## β-Si3N4 in P63/m, +1% uniaxial strain along [0001]
DFT (r2SCAN) results
volume: 10.5 Å³ per atom
observed: unstrained Si3N4 (P63/m): volume = 10.39 Å³/atom (150 K, diffraction)

## BeHg$_{3}$S$_{4}$ in #121
MACE-MPA-0 (machine-learned potential) results
volume: 23.0 Å³ per atom